Calculated properties

tetragonal VPd₂Au [I4/mmm] | DFT-LDA | formation energy per atom -0.23 eV per atom
monoclinic Na₄MgIn₂TiSe₂S₆ [C2/m] | HSE | calculated minimum direct energy gap 1.84 eV | mass density 3.71 g/cc | formation energy ΔEcp relative to the most competing phases 40 meV per atom
monoclinic ScCoNi₃As₄ [Pm] | r2SCAN+rVV10 (remark: the magnetic order is undecided) | magnetic moment 0.04 Bohr magnetons per atom
monoclinic TiIr₂O₆ [P2₁], no spin | r2SCAN+rVV10 | mass density 9.26 g/cc | cohesive energy 5.90 eV per atom | electronic DOS g(EF) 0.323 per eV per atom
Zn2P2S6 [C2/m] | r2SCAN+rVV10 | shear modulus 21 GPa | tensile modulus 52 GPa
BiPtO4 [C2/c] | r2SCAN+rVV10 | formation energy per atom -0.91 eV per atom
orthorhombic CaY₂O₄ [Pnma] | the learned potential PET-MAD, at its own relaxed structure and not DFT's | volume V after geometry optimisation with a machine-learned force field 13.76 Å³/atom | MLFF-predicted E_form after MLFF relaxation -3.641 eV per atom | MLIP energy above competing phases (MLIP-relaxed structures) 60 meV per atom
monoclinic MgV₂Se₄ [C2/m] | r2SCAN+rVV10 | mean atomic volume 20.2 Å³/atom
Mn3Te2Cl4 [Pnnm], (101) surface | r2SCAN+rVV10 | γ_surf 0.20 J/m2
tetragonal SrSnSe₂ [P4/mmm] | AFQMC on cohesion (with the RPA's size correction) | cohesive energy from auxiliary-field quantum Monte Carlo 3.98 eV per atom | relative correlation contribution to the cohesive energy 41 %
monoclinic Y₃NiHfN₅ [Cm] | r²SCAN | mass density 7.53 g/cc | formation energy ΔEcp relative to the most competing phases 1 meV per atom | cohesive energy 6.35 eV per atom
monoclinic TlSbSeS [P2₁/m] | G0W0 with spin-orbit coupling | calculated energy band gap 0.45 eV
trigonal Y₂PaC₂ [P3̄m1] | r²SCAN | mass density 7.01 g/cc | cohesive energy 6.46 eV per atom | electronic DOS g(EF) 0.662 per eV per atom
L21 Co₂ZnGe | r²SCAN | formation energy per atom -0.03 eV per atom
orthorhombic ZrV₂O₅ [Cmcm] | r2SCAN+U+rVV10 | mass density 4.61 g/cc | formation energy ΔEcp relative to the most competing phases 67 meV per atom
V6ZnIn [P4/mmm], (102) surface | r²SCAN | electron work function 3.77 eV
MoPO4 [Imma] | r2SCAN+U | compression modulus 103 GPa
FeGaPo2 [P2/c] | r²SCAN | maximum magnetic moment on an individual atom 3.23 μ_B | magnetic polarization J 0.00 T | ferromagnetic stabilization energy relative to the lowest competing magnetic order -138.7 meV per magnetic atom
cubic CoPd₇Be₈ [Pm3̄m] | r²SCAN | compression modulus 187 GPa
tetragonal Na₂BaSiO₄ [I4̄2m] | r²SCAN | mass density 4.07 g/cc | formation energy ΔEcp relative to the most competing phases 32 meV per atom | cohesive energy 5.20 eV per atom
CaBe4SiP2 [R-3m], (0001) surface | r²SCAN | γ_surf 0.64 J/m2
monoclinic Cu₂NiCl₆(203̄) [C2/m] | r2SCAN+U | γ_surf 0.11 J/m2
trigonal Sr₅CaRu₃H₁₈ [P3m1] | r²SCAN | mean atomic volume 11.8 Å³/atom
Cu2CdO4 [Fd-3m] | r2SCAN+U | mean atomic volume 11.3 Å³/atom
In2GeSe2 [P-3m1] | r2SCAN+rVV10 | mass density 6.09 g/cc | formation energy ΔEcp relative to the most competing phases 256 meV per atom | cohesive energy 3.22 eV per atom | electronic DOS g(EF) 0.24 per eV per atom
trigonal AlGeTaO₆ [P3̄1c] | r2SCAN+U | formation energy per atom -2.81 eV per atom
rock-salt CdS [Fm-3m] | r²SCAN | compression modulus 82 GPa; vs lab value: CdS (P63mc): bulk modulus = 62 GPa
orthorhombic SrMgFe₂ [Cmmm] | r²SCAN | mean atomic volume 23.7 Å³/atom
monoclinic TeSO [P2₁] | r2SCAN+rVV10 | formation energy per atom -0.51 eV per atom
trigonal TiMoF₈ [P3̄] | r2SCAN+U+rVV10 (remark: the magnetic order is undecided) | magnetic moment 0.07 Bohr magnetons per atom
rhombohedral NaFe₄In₂SbO₁₂ [R3] | r2SCAN+U | mean atomic volume 11.1 Å³/atom
cubic RbRa₄B₃N₆ [Im3̄m] | HSE | calculated energy band gap 2.42 eV